Simulation summary

DFT-r2SCAN run on trigonal K₂GeF₆ finished: energy of formation = -3.00 eV per atom [measured: formation enthalpy -2603 kJ/mol (at 298 K, by solution calorimetry)]
DFT-r2SCAN run on cubic manganese iron boride Mn₂Fe₂₁B₆ (space group Fm3̄m, No. 225) finished: shear modulus = 82 GPa, Young's modulus = 210 GPa
DFT-r2SCAN run on orthorhombic intermetallic Co₅Al₃(221) surface (space group Cmmm, No. 65) finished: work function = 4.87 eV
r2SCAN+rVV10 run on orthorhombic intermetallic CsAu (space group Cmmm, No. 65) finished: net moment = 0.00 μB per atom
DFT-r2SCAN run on Na5Cu3Ti4O12 (space group C2/m) finished: energy of formation = -2.39 eV per atom
DFT-HSE06 run on LaAg4Sc3S8 (space group P3m1) finished: theoretical band gap = 2.61 eV
RPBE run on Ta2Mo16H3Te24 (space group P-1), (001) surface finished: adsorption energy of O by RPBE = -0.58 eV, adsorption energy of C by RPBE = 3.48 eV, adsorption energy of C less that of O by RPBE = 4.05 eV
r2SCAN+rVV10 run on Tl2Ga2SiSe6 (space group I4/mcm) finished: mean surface energy of the equilibrium shape = 0.33 J/m², share of the equilibrium shape on its main form of face = 33 %, flatness of the equilibrium shape = 1, elongation of the equilibrium shape = 2.62, sphericity of the equilibrium shape = 0.85, formation energy of a 5 nm particle = -0.564 eV per atom
DFT-HSE06 run on monoclinic nickel manganese oxide NiMnO₃ (space group C2/m, No. 12) finished: theoretical band gap = 2.54 eV [measured: NiMnO3 (rhombohedral, R-3): band gap 2.2 eV (nanostructure, UV-visible absorption)]
DFT-r2SCAN run on tetragonal Ge₅Te₂S₈ (space group P4̄, No. 81) finished: electronic permittivity by r2SCAN = 3.84
r2SCAN+rVV10 run on GdCuCd7Zn7Te8Se8 (space group Cm), (010) surface finished: surface energy = 0.57 J/m²
DFT-PBEsol run on Ti6InGa (space group Pm-3), (110) surface finished: work function = 3.72 eV
DFT-PBEsol run on hexagonal vanadium boride V₃B₈ (space group P6/mmm, No. 191) finished: volume = 7.5 Å³ per atom
DFT-HSE06 run on Cs2LiAlAs2 (space group Cmce) finished: theoretical band gap = 1.92 eV
DFT-r2SCAN run on orthorhombic sodium vanadium oxide Na₃VO₄ (space group Pnma, No. 62) finished: shear modulus = 22 GPa, Young's modulus = 54 GPa
DFT-r2SCAN run on HfTi3Sn8O16 (space group C222) finished: shear modulus = 18 GPa, Young's modulus = 51 GPa